Computed values

Formula  Space group  Case  Theory  Remark  Result  measured
Hf2ZrO6  P42/mnm  O vacancy  the study of a defect (r2SCAN, against HSE06's band edges)  -  O vacancy formation energy under O-poor conditions with the Fermi level at mid-gap -0.13 eV  -
tetragonal LiNi4Ga3Rh4O16  P-4m2  -  DFT-r2SCAN  the magnetic order is undecided  net spin moment 0.21 Bohr magnetons per atom  -
orthorhombic V4O9  Pbcn  -  r2SCAN+U  the magnetic order is undecided  maximum local moment m_max 0.69 μ_B; saturation magnetization 0.13 T; energy change from FM to the most stable non-FM ordering 0.0 meV per magnetic atom  -
cubic Ba3SrGa2Sb2O12  Pn-3m  K-on-Ba substitution  the study of a defect (r2SCAN, against HSE06's band edges, with one trapped carrier's self-interaction removed)  -  formation energy of the defect with the Fermi level at mid-gap, under growth conditions that favour it 1.33 eV  -
orthorhombic LiMgB13C  Ima2  -  DFT-r2SCAN  -  computed direct band gap 2.51 eV  -
hexagonal CsLuO2  P6_3/mmc  -  DFT-HSE06  -  computed direct band gap 4.41 eV; computed band gap including spin-orbit coupling 3.98 eV  -
Ta2VCo3  P63/mmc  -  DFT-r2SCAN  -  formation energy -0.18 eV/atom  -
trigonal Ir3ZnGa2  P-3m1  -  DFT-r2SCAN  -  bulk modulus B 246 GPa  -
Cu3VSe4  Pmn21  -  DFT-r2SCAN  -  calculated density 5.49 g/cm³; decomposition energy (negative if stable) 89 meV/atom; cohesive energy 3.80 eV/atom  -
rhombohedral Hf2N  R-3m  -  DFT-r2SCAN  -  maximum local moment m_max 0.08 μ_B; saturation magnetization 0.00 T; absolute spin polarisation at the Fermi level 0.00 %; energy change from FM to the most stable non-FM ordering -5 meV per magnetic atom  -
Sr10Fe5WMo4O30  P-1  -  r2SCAN+U  -  net spin moment 0.40 Bohr magnetons per atom  -
monoclinic UO2(SeO4)  P2_1/c  -  G0W0 from r2SCAN  -  one-shot GW band gap 5.69 eV  -
ε-Bi2O3  Pccn  -  r2SCAN+rVV10  -  bulk modulus B 36 GPa  Bi2O3 (alpha, monoclinic, P21/c): bulk modulus = 85.4 GPa (powder, 300 K, high-pressure synchrotron XRD)
TlHf2S4  P21/m  -  DFT-r2SCAN  -  computed E_gap 0.00 eV  -
rhombohedral Ti4Mo2CoAl  R-3m  -  DFT-r2SCAN  the magnetic order is undecided  maximum local moment m_max 0.73 μ_B; saturation magnetization 0.01 T; absolute spin polarisation at the Fermi level 6 %; energy change from FM to the most stable non-FM ordering -0.2 meV per magnetic atom  -
W5Si6  I4/mmm  (105) surface  DFT-r2SCAN  -  surface formation energy 2.61 J/m²  -